Computed values

- NbAl₂Mn₃ (P4/mmm), fixed HfAl₂Mn₃ cell: r²SCAN (remark: without LO-TO splitting) highest-frequency Γ mode without LO–TO splitting 273 1/cm
- SrCaGe₂TeS₃ (Pm): r²SCAN (remark: without LO-TO splitting) highest-frequency Γ mode without LO–TO splitting 289 1/cm
- alpha-GeTe (R3m), (101̄0) plane strained biaxially by -0.8%: r²SCAN (remark: without LO-TO splitting) highest-frequency Γ mode without LO–TO splitting 155 1/cm [experimental value: unstrained GeTe (rhombohedral, R3m): highest zone-centre phonon 123 cm⁻¹ (A1 mode, Raman)]
- Ga₂BSb₃ (Imm2): PET-MAD-S 1.6 (machine-learned potential) (remark: without LO-TO splitting) highest-frequency Γ mode without LO–TO splitting 539 1/cm
- YSb (P6₃/mmc): GGA-PBEsol (remark: without LO-TO splitting) highest-frequency Γ mode without LO–TO splitting 203 1/cm
- AgTeO (P1), -3% biaxial strain in the (001) plane: r²SCAN (remark: without LO-TO splitting) highest-frequency Γ mode without LO–TO splitting 666 1/cm
- SrAg₄P₂ (R3̄m): r²SCAN (remark: without LO-TO splitting) highest-frequency Γ mode without LO–TO splitting 235 1/cm
- Sn₄CdSeTe₄ (R3m): SevenNet-0 (machine-learned potential) (remark: without LO-TO splitting) highest-frequency Γ mode without LO–TO splitting 149 1/cm
- MgY₃C (Pm3̄m): MACE-MPA-0 (machine-learned potential) (remark: without LO-TO splitting) highest-frequency Γ mode without LO–TO splitting 218 1/cm
- Ca₂Au₃Ga (Cm): GGA-PBEsol (remark: without LO-TO splitting) highest-frequency Γ mode without LO–TO splitting 209 1/cm
- LaCuOS (P4/nmm), pressurized to 5 GPa: r²SCAN (remark: without LO-TO splitting) highest-frequency Γ mode without LO–TO splitting 485 1/cm
- SO₃ (P2₁/c): HSE06+D3(BJ) (remark: without LO-TO splitting) highest-frequency Γ mode without LO–TO splitting 1563 1/cm
- Mg₂BeHg₃Se₃Te₃ (Cm): r²SCAN (remark: without LO-TO splitting) highest-frequency Γ mode without LO–TO splitting 365 1/cm
- IrPdCuGa (F4̄3m), (001) plane strained biaxially by -1%: PET-MAD-S 1.6 (machine-learned potential) (remark: without LO-TO splitting) highest-frequency Γ mode without LO–TO splitting 224 1/cm
- HfSeTe (P3m1): r2SCAN+rVV10 (remark: without LO-TO splitting) highest-frequency Γ mode without LO–TO splitting 204 1/cm
- KNa2P (Pmmn), +1.5% biaxial strain in the (001) plane, other dimensions held: r²SCAN (remark: without LO-TO splitting) highest-frequency Γ mode without LO–TO splitting 229 1/cm
- Rb2VCl3F (Immm), +0.8% uniaxial strain along [001]: GGA-PBEsol (remark: not the ground state; without LO-TO splitting) highest-frequency Γ mode without LO–TO splitting 342 1/cm
- BaTa₂O₆ (P3̄1m), (0001) plane strained biaxially by +1.6%: GGA-PBEsol (remark: without LO-TO splitting) highest-frequency Γ mode without LO–TO splitting 744 1/cm
- Pd₃Hg (I4/mmm), fixed Pd₃In cell: HSE (remark: without LO-TO splitting) highest-frequency Γ mode without LO–TO splitting 195 1/cm
- Sn₂TiS₃Se₃ (R3): r2SCAN+rVV10 (remark: without LO-TO splitting) highest-frequency Γ mode without LO–TO splitting 337 1/cm
- ordered Ge₀.₂₅Si₀.₇₅ (I4̄2d), +1.5% [100] uniaxial strain: LDA (remark: without LO-TO splitting) highest-frequency Γ mode without LO–TO splitting 499 1/cm [experimental value: Ge0.25Si0.75 (diamond-type random alloy, Fd-3m): highest zone-centre phonon 502 cm⁻¹ (film, 300 K, Raman scattering)]
- In₄PAsSb₂ (Pmm2), (001) plane strained biaxially by +1%: optPBE-vdW (remark: without LO-TO splitting) highest-frequency Γ mode without LO–TO splitting 259 1/cm
- WIn₂AsO₈ (Cmmm), fixed WIn₂SbO₈ cell: GGA-PBEsol (remark: without LO-TO splitting) highest-frequency Γ mode without LO–TO splitting 771 1/cm
- TiIr (Cmmm), (001) plane strained biaxially by +0.75%: GGA-PBEsol (remark: without LO-TO splitting) highest-frequency Γ mode without LO–TO splitting 298 1/cm
- AgTaCl₆ (R3̄), (0001) plane strained biaxially by -0.75%: PET-OMAD-S+D3(BJ) (machine-learned potential) (remark: without LO-TO splitting) highest-frequency Γ mode without LO–TO splitting 375 1/cm
- Mo4AlC2As (P-6m2): GGA-PBEsol (remark: without LO-TO splitting) highest-frequency Γ mode without LO–TO splitting 615 1/cm
- WSe3 (Pm-3m), +2.4% biaxial strain in the (001) plane, other dimensions held: GGA-PBEsol (remark: without LO-TO splitting) highest-frequency Γ mode without LO–TO splitting 231 1/cm
- LiAgPbF₆ (P312): r²SCAN (remark: without LO-TO splitting) highest-frequency Γ mode without LO–TO splitting 473 1/cm
- RbLiCu2Br4 (I222): PET-OMAD-S (machine-learned potential) (remark: without LO-TO splitting) highest-frequency Γ mode without LO–TO splitting 308 1/cm
- MgCd₃Hg₂S₆ (P3m1): r²SCAN (remark: without LO-TO splitting) highest-frequency Γ mode without LO–TO splitting 365 1/cm
- Ba₂ZrTiN₄ (I4̄): r²SCAN (remark: without LO-TO splitting) highest-frequency Γ mode without LO–TO splitting 817 1/cm
- Ba3Sr3P3ICl2 (Cm): PET-OMat-S (machine-learned potential) (remark: without LO-TO splitting) highest-frequency Γ mode without LO–TO splitting 240 1/cm